First-principles data

Calculations on orthorhombic TiSnO4 [Cmmm, no. 65] with SevenNet-0 (machine-learned potential) yield a volume of 11.7 Å³/atom.
With r2SCAN, we obtain for trigonal Zn2SSe [P3m1, no. 156] (biaxial ε∥ = -1%, (0001) plane) a volume of 20.7 Å³/atom.
Calculations on tetragonal magnesium molybdate [I41/amd, no. 141] with PBEsol yield a volume of 12.5 Å³/atom. Experimentally, MgMoO4 (C2/m) has a volume of 13.23 Å³/atom (293 K, diffraction).
With rev-vdW-DF2, we obtain for Sb2STe2 [Cm] (at 4.5 GPa) a volume of 26.7 Å³/atom.
Calculations on PbZrO3 [Cmcm] (+0.8% uniaxial strain along [100]) with PBEsol yield a volume of 13.9 Å³/atom. In experiments on unstrained PbZrO3 (Pbam), the volume is 14.25 Å³/atom (300 K, diffraction).
With RPBE, we obtain for cubic perovskite barium zirconium oxide (ε_[111] = +1%, uniaxial) a volume of 15.6 Å³/atom. In experiments on unstrained BaZrO3 (Pm-3m), the volume is 14.73 Å³/atom (diffraction).
With r2SCAN, we obtain for Si4SSe7 [C2] a volume of 26.0 Å³/atom.
With PBE+D3(BJ), we obtain for monoclinic Pt4SSe4Te3 [Cm, no. 8] a volume of 21.2 Å³/atom.
Calculations on rhombohedral Mn2CoAgSb2 [R3m, no. 160] with PET-OMat-S (machine-learned potential) yield a volume of 19.2 Å³/atom.
Calculations on orthorhombic ScVSi2 [Pmn21, no. 31] (biaxial ε∥ = -1%, (001) plane) with PBE yield a volume of 15.2 Å³/atom.
Calculations on trigonal LiBSe2 [P3m1, no. 156] with LDA yield a volume of 17.2 Å³/atom.
Calculations on Hf4ZrCN4 [R3m] (+1% biaxial strain in the (0001) plane) with PBE yield a volume of 12.1 Å³/atom.